DFT results

## PtGeP (space group P213)
r2SCAN meta-GGA results
cell volume per atom: 17.1 Å³/atom

## sodium platinum boride (NaPt3B2) (space group P6/mmm, #191)
r2SCAN meta-GGA results
cell volume per atom: 13.6 Å³/atom

## intermetallic Lu5Ir2 (space group C2/c, #15)
r²SCAN+rVV10 results
cell volume per atom: 23.8 Å³/atom
experimental value: volume = 23.72 Å³/atom (diffraction)

## lithium yttrium copper arsenide (LiYCu2As2) (space group P-3m1, #164), NSP calculation
r2SCAN meta-GGA results
cell volume per atom: 16.4 Å³/atom

## InTeI (space group P3m1, #156)
r²SCAN+rVV10 results
cell volume per atom: 39.6 Å³/atom
experimental value: InTeI (P21/c): volume = 38.96 Å³/atom (diffraction)

## SrGeF6 (space group R-3m, #166)
r2SCAN meta-GGA results
cell volume per atom: 12.4 Å³/atom

## SbSeI (space group C2/m, #12)
r2SCAN meta-GGA results
cell volume per atom: 36.3 Å³/atom
experimental value: SbSeI (Pnma): volume = 31.15 Å³/atom (diffraction)

## rubidium gold selenide (RbAu3Se2) (space group P-3m1, #164)
r²SCAN+rVV10 results
cell volume per atom: 27.9 Å³/atom
experimental value: volume = 28.17 Å³/atom (diffraction)